First-principles data

Formula  Symmetry  Case  Method  Remark  Result  expt.
Zn2In2S5  -  2D sheet, in-plane ε_xx = ε_yy = +2%  DFT-LDA  doubtful  work function 4.22 eV  -
HgCaOSe  P3m1  -  GGA-PBEsol  doubtful: the gap is so narrow that the bands may be inverted  mean electron mass 0.07 m_e  -
rhombohedral magnesium fluoride  R-3m, no. 166  -  HSE06@PBE  -  computed smallest direct gap 8.936 eV  MgF2 (P42/mnm): band gap 12.0 eV
trigonal CoPt2Si6  P-3m1, no. 164  -  SevenNet-l3i5 (machine-learned potential)  -  lowest optical phonon at the zone centre (negative if imaginary) 39.18 cm⁻¹  -
CdMg2ZnO4  Amm2  -  PET-OMAD-S (machine-learned potential)  -  volume 13.5 Å³/atom  -
trigonal CaMg2Sb2  P-3m1, no. 164  -1.2% [1-100] uniaxial strain  GGA-PBE  -  volume 28.7 Å³/atom  unstrained CaMg2Sb2 (P-3m1): volume 28.51 Å³/atom (diffraction)
Sn2S3Se  Cm  -  DFT-LDA  -  hole mass (harmonic mean over directions) 0.776 m_e  -
tetragonal FeMn2CSi  P4/mmm, no. 123  -  PET-OMat-S (machine-learned potential)  -  volume 10.3 Å³/atom  -
W3MoO12  I4mm  -1.2% biaxial strain in the (001) plane  GGA-PBEsol  -  volume 13.8 Å³/atom  -
Ga3B3N5Sb  P3m1  -  rev-vdW-DF2  -  volume 12.6 Å³/atom  -
beta-TaNO  -  -  GLLB-SC  doubtful  hole mass (harmonic mean over directions) 1.266 m_e  -
wurtzite gallium phosphide  -  -  GGA-PBEsol  -  elastic constant C33 184.8 GPa; elastic constant C44 40.34 GPa; Poisson's ratio (Hill average) 0.260; Vickers hardness (empirical estimate) 7.474 GPa; longitudinal speed of sound in a polycrystal 6.137 km/s; transverse speed of sound in a polycrystal 3.493 km/s  GaP (F-43m): Poisson's ratio 0.31 (single crystal), Knoop hardness 8.34 GPa, longitudinal speed of sound 6.3 km/s, transverse speed of sound 3.75 km/s
manganese phosphorus triselenide  -  2D sheet  rSCAN  not the ground state  density of states within about 0.2 eV of the Fermi level 0.124 states/eV per atom; spin polarisation near the Fermi level 20.48 %; largest spin moment on one atom 4.215 μB  -
monoclinic Ta4Co6RhCu  Cm, no. 8  (100) in-plane biaxial strain of -2.4%, no out-of-plane cell relaxation  SevenNet-l3i5 (machine-learned potential)  -  energy relative to the unstrained cell 26.52 meV/atom; mean in-plane stress, positive in tension -14.36 GPa  -
monoclinic HfTi3O8  Cm, no. 8  (001)-plane biaxial strain: +1.2%  HSE  -  computed smallest direct gap 4.037 eV  -
rhombohedral CoNi3Sn4  R3, no. 146  -  GGA-PBEsol  -  density of states at the Fermi level 0.574 states/eV per atom  -
monoclinic TaW2Mo3  Pm, no. 6  +1.5% strain along [100], no Poisson relaxation  GGA-PBEsol  -  computed band gap 0.00 eV  -
tetragonal tungsten disilicide  I4/mmm, no. 139  -2.4% [110] uniaxial strain  GGA-PBEsol  -  density of states within about 0.2 eV of the Fermi level 0.089 states/eV per atom; energy relative to the unstrained cell 12.06 meV/atom; uniaxial stress, positive in tension -12.26 GPa  -
ZrSe2  -  sheet, -1.2% uniaxial strain along a shortest lattice vector  GGA-PBE  -  ionization energy 5.54 eV  -
ilmenite magnesium metastannate  -  -  rigid-ion Morse (force field)  -  elastic constant C44 53.87 GPa; Poisson's ratio (Hill average) 0.301; longitudinal speed of sound in a polycrystal 6.606 km/s; transverse speed of sound in a polycrystal 3.525 km/s; elastic Debye temperature 520.1 K  -
cubic thallium lead iodide  Pm-3m, no. 221  external pressure of 6 GPa  PW91  -  hole mass (harmonic mean over directions) 0.023 m_e  -
orthorhombic GeTeS4  Cmmm, no. 65  -  GGA-PBEsol  -  volume 22.2 Å³/atom  -
tetragonal Sr2TiZrO6  P4/mmm, no. 123  -  GGA-PBEsol  -  energy of formation -3.30 eV/atom  -
WPtS2Se2  C2/m  at 3 GPa  DFT-LDA  -  computed band gap 0.00 eV  -